First-principles data

Within GGA-PBEsol, a (100)-oriented surface of theta-aluminum(III) oxide (17.3 Å thick) is found to have an E_vac − E_VBM of 6.88 eV.
A neutral magnesium antisite on the zinc site (site 1 of 2) in MgO₄Zn₃ (I4̄2m, No. 121) (32-atom host supercell) was studied in HSE06@PBE, where its theoretical maximum gap around the Fermi energy equals 3.250 eV and its theoretical E_LUMO − E_HOMO equals 3.250 eV. Experimentally, Mg0.25Zn0.75O (alloy, wurtzite, P63mc) has a band gap of 3.8 eV (film, 300 K, optical absorption).
Within r²SCAN+D3(BJ), In substituting for Sn in ZrSnTe4 (P-3m1) (1 in 4) is found to have a near-Fermi-level density of states (DOS, window half-width ≈ 0.4 eV) of 0.330 states/eV per atom.
A sheet of AlN was studied in optB88-vdW, where its electron affinity equals 2.36 eV.
Within SevenNet-l3i5+D3(BJ) (machine-learned potential), Ta6NbSbN8O8 (P1) is found to have a ΔHf of -1.68 eV per atom.
The (100) surface of Zn5S3Te2 (C2) (17.8 Å film) was studied in GGA-PBEsol, where its average nearest-neighbor distance ⟨dNN⟩ equals 2.351 Å, its geometric slab thickness excluding atomic radii equals 17.79 Å and its minimum atomic pair distance r_min equals 2.148 Å.
Sn6SiGeO16 (Immm) was studied in LDA, where its ΔHf equals -1.98 eV per atom.
Fe2Co2Ni (Imm2) was studied in GGA-PBEsol (remark: doubtful: it includes the strain energy of another functional's geometry), where its ΔHf equals 0.04 eV per atom.
Within AM05, Hf3TiC2N2 (R3m) (remark: doubtful: it includes the strain energy of another functional's geometry) is found to have a ΔHf of -1.55 eV per atom.
HgPbSTe (R3m) was studied in PET-MAD-S 1.6 (machine-learned potential), where its ΔHf equals -0.32 eV per atom.
Within GGA-PBEsol, Br₂CsI₄RbSn (I4̄m2, No. 119) is found to have an ω_max(Γ) of the simulation cell of 197.9 1/cm.
A (100)-oriented surface of tungsten digermanide (WGe₂) (I4/mmm, No. 139) (14.9 Å thick) was studied in SevenNet-0 (machine-learned potential), where its surface energy equals 1.08 J m-2.
A (110)-oriented surface of GeSiW (I4mm, No. 107) (11.5 Å thick) was studied in GGA-PBE, where its near-Fermi-level density of states (DOS, window half-width ≈ 0.2 eV) equals 0.615 states/eV per atom.
LaNaOSe (R3m, No. 160) was studied in RPBE, where its electron effective mass m* equals 0.49 m0.
A sheet of β-gallium monoselenide (2-layer slab) was studied in PBE+rVV10L, where its electron affinity equals 4.04 eV. In the lab, GaSe (phase not stated) shows an electron affinity of 3.35 eV.
A (112̄0)-oriented surface of N₂NbV (P3m1, No. 156) (4.6 Å thick) was studied in GGA-PBE, where its near-Fermi-level density of states (DOS, window half-width ≈ 0.2 eV) equals 0.469 states/eV per atom.